First-principles data

lakargiite (calcium zirconium oxide) | r2SCAN+D4 | ΔHf -3.6 eV atom⁻¹; vs experimental value: formation enthalpy -1776 kJ/mol (powder, 298.15 K, hydrofluoric acid solution calorimetry)
EuPd2Si2 (space group I4/mmm, No. 139) | r2SCAN+D4 (remark: the same as without the splitting, since it is a metal in r²SCAN+D4) | highest vibrational frequency at Γ including longitudinal-transverse optical splitting 364 cm⁻¹
NGO (space group Pnma, No. 62) | r2SCANh | ΘD 517 K; vs experimental value: Debye temperature 514.2 K (77 K, from elastic constants, ultrasonic elastic constants)
Rb(H2SeO3)(HSeO3) (space group P2_12_12_1, No. 19) | r2SCAN+D3 | theoretical VBM–CBM gap 4.6 eV; vs experimental value: optical gap 4.84 eV (single crystal, 293 K, optical absorption edge)
lithium gallium oxide (space group Pna2_1, No. 33) | MS2 | K0 97 GPa
YCu2 (space group Imma, No. 74) | revPBE | rigidity modulus μ of the isotropic aggregate 20.2 GPa | isotropic modulus of elasticity E 55.7 GPa | orientation-averaged Poisson's ratio 0.376 | elastic stiffness constant C11 119 GPa | elastic stiffness constant C12 52.3 GPa | elastic stiffness constant C13 79.9 GPa
lanthanum hexaboride (space group Pm-3m, No. 221) | r2SCAN0 | K0 186 GPa; vs experimental value: bulk modulus 163.2 GPa (single crystal, 300 K, from measured elastic constants, sound velocity)
yttrium tritelluride (space group Cmcm, No. 63) | r2SCAN+rVV10 | a-axis lattice constant 4.271 Å | b-axis lattice constant 25.746 Å | lattice constant c 4.363 Å
TmAu2 (space group I4/mmm, No. 139) | revPBE | mean atomic volume 21 Å^3/atom; vs experimental value: volume 19.69 Å³/atom (diffraction)
HfAu2 (space group I4/mmm, No. 139) | vdW-DF-cx | a-axis lattice constant 3.525 Å | lattice constant c 8.685 Å; vs experimental value: a = 3.52 Å (MoSi2 type)
LuRh2 Laves phase | r2SCAN+D3 | net spin moment 0.0 μB per atom
rock-salt lead(II) telluride (space group Fm-3m, No. 225) | BLYP (remark: negative for an imaginary frequency, so the structure is unstable in this method) | transverse optical phonon frequency at the Γ point -41.3 cm⁻¹; vs experimental value: zone-centre TO phonon 33.4 cm⁻¹ (low wavevector limit, neutron diffraction)
cubic Laves phase ZrCo2 | r²SCAN | a-axis lattice constant 6.946 Å; vs experimental value: a = 6.94 Å (MgCu2 type)
fluorite cadmium(II) fluoride (space group Fm-3m, No. 225) | vdW-DF2 | theoretical VBM–CBM gap 2.7 eV; vs experimental value: band gap 8.0 eV (cubic fluorite)
lead hafnate (space group Pbam, No. 55) | optB88-vdW | elastic stiffness constant C33 258 GPa | elastic stiffness constant C44 73.2 GPa | elastic stiffness constant C66 84.0 GPa
Pb4(BO3)2(SO4) (space group P2_1/c, No. 14) | GGA-PBE | theoretical min. direct gap 3.05 eV; vs experimental value: band gap 4.03 eV (monoclinic)
ytterbium (space group Fm-3m, No. 225) | RPBE | longitudinal velocity of sound 2.08 km/s | shear-wave speed 1.25 km/s | ΘD 114 K; vs experimental value: Yb (fcc, Fm-3m): longitudinal speed of sound 1820 m/s, or 1.82 km/s; Yb (phase not stated): Debye temperature 120 K (low temperature limit)
1T-vanadium diselenide | LDA | net spin moment 0.0 μB per atom
rhombohedral vanadium trioxide | RPBE | a-axis lattice constant 4.956 Å | lattice constant c 14.365 Å; vs experimental value: a = 4.949 Å (corundum)
IrAs3 (space group Im-3) | B3LYP | ΔHf -0.5 eV atom⁻¹
AlSb (space group F-43m) | B3LYP (remark: without LO-TO splitting) | top zone-centre optical mode 307 cm⁻¹; vs experimental value: highest zone-centre phonon 319 cm⁻¹ (infrared reststrahlen reflectivity)
Co2MnSn (space group Fm-3m, No. 225) | rVV10 | net spin moment 1.3 μB per atom; vs experimental value: saturation moment per atom 1.27 μB
KAg2SbS3 (space group P-1) | r2SCAN+D4 | mean atomic volume 24 Å^3/atom; vs experimental value: volume 24.70 Å³/atom (293 K, diffraction)
perovskite BaZrS3 (space group Pnma) | GGA-PBE | ΔHf -1.9 eV atom⁻¹